Formula; Symmetry; Theory; Remark; Calculated band gap [eV]; experiment
NaBeP; P6_3/mmc; r2SCANh; -; 2.28; -
Li3GaAl2O6; C2/m; DD-r2SCANH with spin-orbit coupling; -; 9.19; -
ZnAl2S4; I-4; DD-RSH-CAM with spin-orbit coupling; -; 5.01; ZnAl2S4 (Fd-3m): band gap = 3.5 eV (single crystal, 300 K, optical absorption edge)
(NH4P)(PNH2F2); Pc; r2SCAN+D4; -; 4.19; -
matlockite-type PrOCl; -; r2SCAN meta-GGA; 4f levels left out; 5.10; -
BeF2; C2/c; HSE06 hybrid DFT; -; 10.94; -
Y2Be2O5; Cc; r2SCAN meta-GGA; -; 5.27; -
CoPd3; Pnma; r2SCAN meta-GGA; -; 0.00; -
LaLu3O6; P6_3/m; r2SCANh; -; 4.95; -
elpasolite Cs2NaYF6; Fm-3m; r2SCAN0; -; 10.67; -
LaMnSb2; P4/nmm; r2SCAN+rVV10; -; 0.00; -
Cu3PSe3S; Pmn21; HSE06 hybrid DFT; -; 1.37; -
GdAuGe; P-6m2; r2SCAN meta-GGA; -; 0.00; -
MnCoSb; Pnma; r2SCAN meta-GGA; -; 0.00; -
Ag2CdO4; I4_1/a; an optimally tuned hybrid with spin-orbit coupling; -; 1.83; -
Li5Cu3S4; P-43m; r2SCANh; -; 2.71; -